Calculated properties

At the r²SCAN level, tetragonal LaMg8Al4 (I4/mmm) shows a mean E_vac for a set of vacancies of 0.87 eV.

At the HSE level, tetragonal TlAgGa2Al8S16 (I-4m2) shows a net magnetic moment μ of 0.00 Bohr magnetons per atom.

At the r²SCAN level, cubic Ba6ThO8 (Fm-3m) shows a bulk modulus of 72 GPa.

At the r2SCANh level, trigonal Li2MnN2 (P-3m1) (remark: the magnetic order is undecided) shows a largest atomic magnetic moment of 2.70 μ_B, a magnetic polarization J of 0.00 T and a FM stabilisation energy against the most favourable competing order of 0.0 meV per magnetic atom.

At the r²SCAN level, orthorhombic BaZn2Si2O7 (Cmcm) shows a bulk modulus of 97 GPa.

At the r²SCAN level, the (110) surface of Au2Al (Pnma) shows a work function φ of 4.75 eV.

According to r²SCAN, tetragonal Fe7Al3 (P4/mmm) has a shear modulus μ of 56 GPa and a Young modulus of 150 GPa.

At the r²SCAN level, neutral v_{O} in trigonal ZrGe2O6 (P-31m) (at the O-rich extreme) shows a ΔEf of 5.17 eV.

According to r2SCANh, hexagonal ZnHf4N3 (P63/mmc) has a formation energy from the elements of -1.47 eV/atom.

According to r²SCAN, monoclinic Pb3(BO3)2 (C2/m) has a formation energy from the elements of -1.89 eV/atom.

At the r2SCANh level, BaSrTi2O6 (P4/mmm) shows a computed direct band gap of 3.27 eV, a computed band-gap energy (incl. SOC) of 3.04 eV, a theoretical density of 5.66 g/cc and a formation energy ΔEcp relative to the most competing phases of 5 meV/atom. When Ba0.5Sr0.5TiO3 (alloy, Pm-3m) is measured, the optical gap is 3.96 eV (film). When BaSrTi2O6 (alloy, Pm-3m) is measured, the smallest direct gap is 3.96 eV (film, optical transmittance).

According to r²SCAN, MgCrO4 (Cmcm) has a computed energy gap of 2.67 eV.

At the r²SCAN level, orthorhombic WMo2NiB3 (Cmcm) shows a shear modulus μ of 205 GPa and a Young modulus of 510 GPa.

According to r²SCAN, monoclinic Mg2Nb2O7 (C2/m) has a formation energy from the elements of -2.93 eV/atom.

At the r²SCAN level, the (110) surface of tetragonal Zr3P (P42/n) shows a work function φ of 3.09 eV.

According to r²SCAN, the (100) surface of orthorhombic Ta2Ni5 (Ibam) has a r2SCAN molecular adsorption energy of CH4 of -0.10 eV.

According to r2SCAN+D4, orthorhombic AsS (Pbcn) has an E_exf of 23.9 meV Å⁻².

According to r²SCAN, the (210) surface of B27 HfB has a work function φ of 3.93 eV.

At the r2SCAN+U level, tetragonal Ca12Fe8Zr8GeSi3O48 (I-4) shows a formation energy from the elements of -3.08 eV/atom.

According to HSE, Sr7Mn4O13 (P21/c) has a computed direct band gap of 3.63 eV.

According to r²SCAN, Mn4Fe3Al2 (P-1) has a largest atomic magnetic moment of 3.46 μ_B, a magnetic polarization J of 2.05 T, an abs(P(EF)) of 30 % and a FM stabilisation energy against the most favourable competing order of 6 meV per magnetic atom.

At the r²SCAN level, the (10-10) surface of trigonal Ag2InGaO4 (P-3m1) shows an E_surf of 0.67 J m-2.

At the HSE level, grumiplucite (Bi2HgS4) shows a computed direct band gap of 1.70 eV. Measurements on it find a band gap of 1.41 eV (powder, diffuse reflectance).

At the HSE level, monoclinic La2FeGaO6 (P21/c) shows a computed direct band gap of 3.44 eV and a computed band-gap energy (incl. SOC) of 3.43 eV.

According to HSE, GaAlAsP (Pmm2) has a computed direct band gap of 2.14 eV.

At the r²SCAN level, cubic Na2Sr6Ni (Fm-3m) shows a mean atomic volume of 46.9 Å^3/atom.

At the r²SCAN level, tetragonal ScGeO (P4/nmm) shows an area fraction of {001} facets in the Wulff shape of 5.4 %.

According to r²SCAN, the (100) surface of cubic NaCd (Fd-3m) has a work function φ of 2.80 eV.

At the GGA-PBEsol level, orthorhombic Ti3GaC (Cmcm) shows a bulk modulus of 158 GPa.

At the HSE level, tetragonal Ba2ZnN2 (I4/mmm) shows a computed direct band gap of 1.34 eV.

At the DD-RSH-CAM, as a correction to r2SCAN level, the (110) surface of AgMg2GaSe4 (I-42m) shows a depth of the DD-RSH-CAM conduction band minimum below the vacuum level of 3.79 eV and an ionisation potential of the most stable crystal face calculated with DD-RSH-CAM of 6.97 eV.

According to r2SCAN+rVV10, a neutral Au vacancy in CsAuTe (Pmma) has a change in net spin moment caused by a single vacancy of 0.71 μ_B.